Simulation summary

crystal  symmetry  case  functional  remark  result  observed
TaMoRu3Pt3  #187  point defect Fe(Ru), 1 in 9  hybrid DFT (HSE06)  -  electronic DOS in a window of about ±0.4 eV centered on the Fermi energy 0.450 states/eV per atom; degree of spin polarisation around EF -3.13 %; net spin magnetization integrated over the cell 2.986 μ_B; maximum spin magnetic moment on a single atom 3.322 μ_B  -
Sc3HfCu2  P4mm  (110) surface, 4.5 Å film  DFT (r2SCAN)  -  total magnetic moment per atom 0.16 μB per atom  -
WRh6Sn  P4/mmm  Ti substituting for W, 1 in 4  hybrid DFT (HSE06)  -  electronic DOS in a window of about ±0.4 eV centered on the Fermi energy 0.413 states/eV per atom  -
Sn2Bi10Se9O12  #1  close pair  DFT (r2SCAN)  doubtful: the cells may differ in a second way, such as a distortion that only some of them made, so their differences needn't come from the stated change  pair interaction energy (negative = attractive) -0.787 eV  -
HfZr2Ga2  #127  -  SevenNet-l3i5 (machine-learned potential)  -  Voigt–Reuss–Hill shear modulus 32.02 GPa; isotropic Young's modulus in the Voigt–Reuss–Hill (VRH) scheme 88.38 GPa; elastic constant C11 172.0 GPa; elastic constant C12 113.2 GPa; elastic constant C13 106.2 GPa; elastic constant C33 129.6 GPa  -
cubic BaZrO3  #221  point defect Cr(Zr), 25% Cr  B1WC  -  calculated largest eigenvalue gap in the neighborhood of the Fermi level 2.307 eV; calculated energy gap between occupied and unoccupied states 0.000 eV; net spin magnetization integrated over the cell 2 μ_B; maximum spin magnetic moment on a single atom 2.130 μ_B  undoped BaZrO3 (cubic perovskite, Pm-3m): band gap = 4.8 eV (powder, UV-visible spectroscopy)
LaGaAl  #194  point defect Si(Al), 1 in 8  PET-MAD-S 1.6 (machine-learned potential)  -  ΔE_sub -0.39 eV  -
Ba2PoMnO6  #225  -  DFT (r2SCAN)  not the ground state  maximum spin magnetic moment on a single atom 2.740 μ_B  -
TaNbAs2Se2  #15  -  PET-OMat-S (machine-learned potential)  -  mean atomic volume 19.1 Å³/atom  -
Hf2Au3  P4/nmm  (100) surface, 7.0 Å film  rev-vdW-DF2  doubtful: it includes the strain energy of another functional's geometry  E_surf 2.20 J/m^2  -
Ba2TiSnO6  #25  point defect S(O) (site 1 of 5), 1 in 24  DFT (r2SCAN)  -  calculated largest eigenvalue gap in the neighborhood of the Fermi level 2.059 eV; calculated energy gap between occupied and unoccupied states 2.059 eV  -
BaOsFeO6  P312  neutral F interstitial, 27-atom cell  DFT (r2SCAN)  doubtful: the cells may be in different spin or electronic states, so their differences needn't come from the stated change  electronic DOS in a window of about ±0.4 eV centered on the Fermi energy 0.207 states/eV per atom; degree of spin polarisation around EF -51.78 %; net spin magnetization integrated over the cell 3.002 μ_B  -
BaLaAu2Sn2  #164  (11-20) surface, 9.6 Å film  r2SCAN+SOC  doubtful: it includes the strain energy of another functional's geometry  E_surf 0.82 J/m^2  -
Cs2KInCl6  #225  point defect Pb(In), 1 in 4  DFT (LDA)  doubtful: it includes the strain energy of another functional's geometry  ΔE_sub 1.97 eV  -
Ta3MoW4B4  #38  -  HSE12s+SOC  -  calculated bandgap 0.00 eV  -
zircon-type LuVO4  -  (100) surface, 10.5 Å film  HISS+SOC  doubtful: it includes the strain energy of another functional's geometry  E_surf 0.62 J/m^2  -
PtPd14Bi  #38  -  DFT (LDA)  -  electronic DOS in a window of about ±0.4 eV centered on the Fermi energy 1.533 states/eV per atom  -
HgZn5Te6  #115  -  DD-r2SCANH  -  calculated largest eigenvalue gap in the neighborhood of the Fermi level 1.781 eV; calculated energy gap between occupied and unoccupied states 1.781 eV  -
Sr6IrPt  #163  -  DFT (LDA)  -  electronic DOS in a window of about ±0.4 eV centered on the Fermi energy 0.536 states/eV per atom  -
Sc5ZrN6  C2/m  O substituting for N (site 2 of 2), 1 in 18  HSE03  -  electronic DOS in a window of about ±0.4 eV centered on the Fermi energy 0.147 states/eV per atom  -
Sc2AgGa  #225  neutral point defect Ga(Ag), 32-atom cell, from the pure elements  PET-OMat-S (machine-learned potential)  -  defect formation energy -0.49 eV  -
Ag2HgBr4  I-4  -  r2SCAN+SOC  -  mean atomic volume 31.6 Å³/atom  -
akimotoite (MgSiO3)  R-3  Au substituting for Si, 25% Au  DFT (PBEsol)  -  calculated largest eigenvalue gap in the neighborhood of the Fermi level 1.938 eV; calculated energy gap between occupied and unoccupied states 0.316 eV  undoped MgSiO3 (enstatite, Pbca): band gap = 8.8 eV (300 K, normal-incidence specular reflectance)
CaLaIr  Pnma  Sr substituting for Ca, 1 in 8  DFT (r2SCAN)  -  electronic DOS in a window of about ±0.4 eV centered on the Fermi energy 0.584 states/eV per atom  -
GdH3  P-3c1  neutral H vacancy (9-fold site), 24-atom cell  DFT (r2SCAN)  -  electronic DOS in a window of about ±0.4 eV centered on the Fermi energy 0.041 states/eV per atom; net spin magnetization integrated over the cell 42.99 μ_B; maximum spin magnetic moment on a single atom 6.860 μ_B  -
Mg2PdSn2  #141  -  DFT (PBEsol)  -  bulk elastic modulus 70 GPa  -
Ti2TaNbC4  #47  neutral point defect V(Ti), 32-atom cell, from the pure elements  r2SCAN+SOC  doubtful: it includes the strain energy of another functional's geometry  defect formation energy 6.54 eV  -
Nb4Mo3Cr  P4/mmm  V substituting for Nb (8-fold site), 1 in 16  SevenNet-0 (machine-learned potential)  -  ΔE_sub 0.55 eV  -
Hf2Si  -  slab cut parallel to the (10-10) plane, about 12 Å thick, with Ti for the outermost Hf  HSE12s  doubtful  work function φ 3.73 eV  -
LaAuSn  #186  -  DFT (PBEsol)  -  mean atomic volume 25.2 Å³/atom  -
Pt2Al3  #164  -  PET-OMat-S (machine-learned potential)  -  mean atomic volume 16.3 Å³/atom  -
TaIrRhZn  I-4m2  neutral Ta vacancy, 32-atom cell, from the pure elements  r2SCAN+SOC  doubtful: it includes the strain energy of another functional's geometry  defect formation energy 3.88 eV  -